Simulation summary

- ordered Hf0.75Ti0.25Se2 in No. 166, at 6 GPa: r2SCAN+D3(BJ) change in volume -11.55 %
- Cu2CdGeS3Se in Cm: PET-OMat-S (machine-learned potential) (remark: without LO-TO splitting) top optical phonon 340 cm⁻¹
- Cd5Mg2Se7 in No. 160: HSE06 hybrid DFT calculated smallest direct gap 1.879 eV
- Mo4Ta2C3 in No. 12: r2SCAN meta-GGA density of states within about 0.2 eV of the Fermi level 0.425 states/eV per atom
- H4MnO2Cl2 in C2/m, +3% uniaxial strain along [001]: r2SCAN meta-GGA (remark: not the ground state) largest spin moment on one atom 4.559 μB, energy relative to the unstrained cell 1.034 meV/atom, uniaxial stress, positive in tension 1.043 GPa
- Sr3Bi2S4Te2 in R-3m: r2SCAN+D3(BJ) bulk modulus 38 GPa
- Zr8Co3Cu in C222: GGA-PBEsol energy of formation -0.3 eV per atom
- Y2CoNi3Si4 in P-4m2: PBEsol+DMFT largest lasting moment of a d shell in the paramagnet 0.332 μB, largest instantaneous moment of a d shell 1.417 μB, mass enhancement of the quasiparticles 1.284
- kyanite (Al2SiO5): HSE06 hybrid DFT lattice constant a 5.572 Å, lattice constant b 7.126 Å, lattice constant c 7.851 Å, density 3.667 g/cm³, mean distance to the nearest neighbour 1.715 Å, shortest distance from Al to its first shell of neighbours 1.817 Å [measured: a = 7.126, b = 7.852, c = 5.572 Å (single crystal, single-crystal X-ray diffraction, on the paper's own axes), density = 3.63 g/cm³ (kyanite, specific gravity of mineral)]
- CuLaO3 in No. 221, at 16 GPa: HSE12s volume 10 Å³ per atom [measured: CuLaO3 (P4/mmm) at ambient pressure: volume = 11.59 Å³/atom (diffraction)]
- Pt6Rh2CoSc3 in No. 12, -2.4% biaxial strain in the (001) plane: PBEsol+DMFT largest lasting moment of a d shell in the paramagnet 1.509 μB, largest instantaneous moment of a d shell 1.825 μB, mass enhancement of the quasiparticles 2.268
- ordered Sb2S1.5SeTe0.5 in No. 156, -1.5% uniaxial strain along [1-100]: GW (G0W0@HSE06) calculated smallest direct gap 0.816 eV
- C8H6N2O2S4 in No. 2: rVV10 volume 12 Å³ per atom [measured: volume = 12.81 Å³/atom (298 K, diffraction)]
- GeTe in No. 194: r2SCAN meta-GGA elastic constant C13 36.89 GPa, elastic constant C33 98.61 GPa, elastic constant C44 46.30 GPa, Poisson's ratio (Hill average) 0.242, longitudinal speed of sound in a polycrystal 3.846 km/s, transverse speed of sound in a polycrystal 2.243 km/s [measured: GeTe (R3m): longitudinal speed of sound = 3.3 km/s (polycrystal, resonant ultrasound spectroscopy), transverse speed of sound = 1.8 km/s (polycrystal, resonant ultrasound spectroscopy); GeTe (rhombohedral, R3m): Poisson's ratio = 0.25 (ceramic, 300 K, derived from ultrasonic sound velocities)]
- InZr4Hf in No. 65: rev-vdW-DF2 volume 23 Å³ per atom
- Rh5CrV2 in No. 8: r2SCAN meta-GGA (remark: doubtful) density of states within about 0.4 eV of the Fermi level 0.896 states/eV per atom, spin polarisation near the Fermi level 3.33 %, largest spin moment on one atom 2.704 μB, energy relative to the Amm2 order with 100% unlike pairs 38.88 meV/atom